Task: estimate the G₀W₀@HSE06 result for NaCaVO$_4$ (sodium calcium vanadium oxide) [Cmcm] (start: HSE06).
Answer: minimum direct G0W0 band gap (HSE06 starting point) 6.77 eV and excess of the smallest direct quasiparticle bandgap over the fundamental one in one-shot GW from HSE06 0.00 eV

When CsLiMoO4 (F-43m) is measured, the optical gap is 4.2 eV (single crystal, optical absorption edge).
Task: estimate the G₀W₀@HSE06 result for CsLiMoO4 [F-43m] (start: HSE06).
Answer: minimum direct G0W0 band gap (HSE06 starting point) 7.59 eV and excess of the smallest direct quasiparticle bandgap over the fundamental one in one-shot GW from HSE06 0.00 eV